Q: What does DFT-r2SCAN give for SnSiSe4 (C2)?
A: The hole mass (harmonic mean over directions) is 1.041 m_e.

Task: estimate the SevenNet-0 (machine-learned potential) result for HfSiCSn (R3m) (remark: doubtful: it includes the strain energy of another functional's geometry).
Answer: formation energy 0.31 eV/atom

Task: estimate the PET-OMAD-S (machine-learned potential) result for titania (Fd-3m).
Answer: volume 24.1 Å³/atom
As measured, TiO2 (P42/mnm) has a volume of 10.41 Å³/atom (diffraction).

Q: What does r²SCAN+rVV10 give for Rh3PtNi2Al6 (P4mm)?
A: The volume is 12.9 Å³/atom.

Q: What does DFT-PBEsol give for Hf2TaNb2C5 (C2/m) (+1.12% shear strain between [100] and [010])?
A: The density of states within about 0.2 eV of the Fermi level is 0.309 states/eV per atom, the energy relative to the unstrained cell is 1.138 meV/atom and the shear stress is 2.875 GPa.

Task: estimate the rSCAN result for Sc2AlRuO6 (R3).
Answer: calculated band gap 0.00 eV

Q: What does WC give for cubic BTO ([001]–[110] shear strain: +3.6%)?
A: The energy relative to the unstrained cell is 6.495 meV/atom and the shear stress is 4.574 GPa.

Task: estimate the MACE-MPA-0 (machine-learned potential) result for CaNi2P2 (I4/mmm).
Answer: volume 14.3 Å³/atom

Task: estimate the PET-MAD-S 1.6 (machine-learned potential) result for HfSiGe2 (R3m).
Answer: lowest optical phonon at the zone centre (negative if imaginary) 32.71 cm⁻¹

Task: estimate the SevenNet-0 (machine-learned potential) result for Cs2AgGaCl6 (Fm-3m).
Answer: formation energy -1.43 eV/atom

Q: What does PW91 give for NbMoRhCo (Pmmm) (at 7.5 GPa)?
A: The density of states within about 0.2 eV of the Fermi level is 0.862 states/eV per atom and the mean Fermi velocity is 4.966 10⁵ m/s.

Q: What does DFT-PBEsol give for HZO (P-4m2) ([001]–[110] shear strain: +2.25%)?
A: The mean distance to the nearest neighbour is 2.065 Å, the shortest distance from O to its first shell of neighbours is 2.058 Å and the longest distance from O to its first shell of neighbours is 2.073 Å.